First-principles data

Pb3GeS4 in P4/mmm | LDA (remark: without LO-TO splitting) | top optical phonon 255 cm-1
BaPbO3 in Imma, -0.5% uniaxial strain along [100] | r2SCAN (remark: without LO-TO splitting) | top optical phonon 617 cm-1
GeSi2N4 in Imma, +1.6% biaxial strain in the (001) plane, other dimensions held | SevenNet-0 (machine-learned potential) (remark: without LO-TO splitting) | top optical phonon 833 cm-1
strontium scandium titanium oxide (SrSc<sub>2</sub>TiO<sub>6</sub>) in P4/mmm, no. 123 | rigid-ion Morse (force field) (remark: without LO-TO splitting) | top optical phonon 925 cm-1
rock-salt SiC in Fm-3m | PBEsol (remark: without LO-TO splitting) | top optical phonon 422 cm-1; vs experiment: SiC (3C (zinc blende), F-43m): highest zone-centre phonon 797.5 cm⁻¹ (292 K, FTIR reflectance)
MoP in P-6m2, -2.4% biaxial strain in the (0001) plane, other dimensions held | PBE (remark: without LO-TO splitting) | top optical phonon 430 cm-1; vs experiment: unstrained MoP (P-6m2): highest zone-centre phonon 409 cm⁻¹ (single crystal, Raman at room temperature)
HfSiO<sub>4</sub> in P-4m2, no. 115 | SevenNet-l3i5 (machine-learned potential) (remark: without LO-TO splitting) | top optical phonon 774 cm-1; vs experiment: HfSiO4 (I41/amd): highest zone-centre phonon 1018 cm⁻¹ (Raman spectroscopy)
Al4SbPAs2 in Pm, +1.5% uniaxial strain along [001] | r2SCAN (remark: without LO-TO splitting) | top optical phonon 401 cm-1
K<sub>2</sub>ClBr in R-3m, no. 166 | PBE (remark: without LO-TO splitting) | top optical phonon 144 cm-1
GeO<sub>2</sub> in I4<sub>1</sub>/amd, no. 141 | PBE (remark: without LO-TO splitting) | top optical phonon 769 cm-1; vs experiment: GeO2 (rutile-type, P42/mnm): highest zone-centre phonon 873 cm⁻¹ (300 K, micro-Raman spectroscopy)
SiGe in Fm-3m, no. 225 | PBEsol (remark: without LO-TO splitting) | top optical phonon 209 cm-1; vs experiment: Si0.5Ge0.5 (diamond-type random alloy, Fd-3m): highest zone-centre phonon 490 cm⁻¹ (film, 300 K, Raman scattering)
KAlGeO<sub>4</sub> in P31c, no. 159 | MACE-MPA-0 (machine-learned potential) (remark: without LO-TO splitting) | top optical phonon 966 cm-1